First-principles data

| compound | symmetry | system | lab value | method | remark | theoretical band-gap energy [eV] |
|---|---|---|---|---|---|---|
| In3Ga4P3Sb4 | R3m | - | - | DFT (PBEsol) | - | 0.00 |
| Nb3Os | P4/mmm | - | Nb3Os (Pm-3n): band gap = 0 eV (a metal, no gap) | AM05 | - | 0.00 |
| Sn3S4Se2 | - | sheet, biaxial in-plane strain ε = +0.75% | - | WC | - | 0.99 |
| Zn2SSe | Cm | uniaxial [100] strain of +1% | - | rev-vdW-DF2 | - | 1.44 |
| TaMnSe5 | P21/m | spin-unpolarized | - | HSE06 hybrid DFT | - | 0.00 |
| C8H9NS | P-1 | - | - | DFT (PBEsol) | - | 2.29 |
| Cu3Au-type PuPd3 | - | - | band gap = 0 eV (a metal, no gap) | HSE06 hybrid DFT | not the ground state | 0.00 |
| Na2Ba2UO2S4 | P-1 | +1.2% uniaxial strain along [001] | - | HSE06 hybrid DFT | - | 2.68 |
| ZrPt2Se6 | P-31m | - | - | MS-PBEl | - | 0.90 |
| cobalt(III) sulfide (Co2S3) | R-3c | - | - | DFT (PBEsol) | - | 0.00 |
| Ag7Cu2 | I4/mmm | - | - | DFT (PBEsol) | - | 0.00 |
| Fe2Pt3Co2 | C2/m | - | - | r2SCAN meta-GGA | - | 0.00 |
| CuSnSb2 | I-42d | biaxially strained by -0.75% in the (001) plane | - | HSE06 hybrid DFT | - | 0.00 |
| cesium tellurite (Cs2TeO3) | P321 | - | - | HSE06 hybrid DFT | - | 4.68 |
| Nb6Pt7 | R-3m | - | - | DFT-LDA | - | 0.00 |
| ZrGa2-type TiAl2 | - | applied [001]–[010] shear of +2.25% | - | HSE06 hybrid DFT | - | 0.00 |
| TiRu2Al5 | Pmmm | - | - | DFT (PBEsol) | - | 0.00 |
| Ni5LiP | P4/mmm | ε = +4.5% along [110], all other strain components zero | - | r2SCAN+rVV10 | - | 0.00 |
| Zr3TaSe8 | P2/m | - | - | r2SCAN meta-GGA | - | 0.00 |
| Pt8Sn | I4/mmm | biaxially strained by -0.8% in the (110) plane | - | DFT (PBEsol) | - | 0.00 |
| RuCo3 | P4/mmm | same cell size and shape as FeCo3 | - | MGGAC | - | 0.00 |
| Cs2KHS2O8 | C2/m | - | - | r2SCAN+D3(BJ)-ATM | - | 6.38 |
| SnGe3O4 | R-3m | - | - | HSE06 hybrid DFT | - | 0.00 |
| Sb4TeSe3Cl4 | P3m1 | - | - | BEEF-vdW | - | 1.22 |